Simulation summary

r2SCAN+D3(BJ) gives Hf2Zr2NbS10 (P3m1) a DOS near EF (about ±0.4 eV) of 0.191 states/eV per atom.

DFT-PBEsol gives KSrHgSb (P-43m) a cell volume per atom of 32.5 Å^3/atom.

DFT (LDA) gives AuInGeSe4 (I-4) (remark: doubtful: it includes the strain energy of another functional's geometry) a formation energy per atom of -0.25 eV per atom.

AM05 predicts that K4Pt2Te3Se (Cm) has a hole effective mass (harmonic mean over directions) of 1.464 m₀.

DFT (r2SCAN) predicts that PbInAsSe (R3m) (remark: doubtful: the cell is unstable against strain in DFT) has a single-crystal elastic constant C11 of 49.95 GPa, a single-crystal elastic constant C12 of 36.52 GPa, a single-crystal elastic constant C13 of 28.84 GPa, a single-crystal elastic constant C33 of 56.55 GPa and a single-crystal elastic constant C44 of -29.10 GPa.

SCAN gives Na2HCl (P4/mmm) a strong optical absorption onset E_onset at 10 μm⁻¹ of 4.901 eV, a reflectance at 589 nm of 6.364 %, a n(589 nm) of 1.675, an imaginary refractive index (589 nm) of 0.000, a n(193 nm) of 1.626 and an imaginary refractive index (193 nm) of 0.908.

DFT (LDA) gives Ga2AlN2P (Imm2) (-0.5% biaxial strain in the (010) plane) a cell volume per atom of 13.5 Å^3/atom.

SCAN predicts that Mg2PbZnTe4 (Pm) has a formation energy per atom of -0.61 eV per atom.

r2SCAN+D3(BJ) predicts that CN2OS2 (P212121) has a median photon energy hν for optical transitions of 6.383 eV.

DFT (r2SCAN) gives Pt2Fe5Pd3 (P2/m) a cell volume per atom of 13.8 Å^3/atom.

r2SCAN+D3(BJ) gives C6F15P (R-3) a cell volume per atom of 12.5 Å^3/atom. When it is measured, the volume is 12.85 Å³/atom (100 K, diffraction).

RPA@r2SCAN predicts that Ga5AlN4P2 (R3) has a formation energy per atom of -0.49 eV per atom.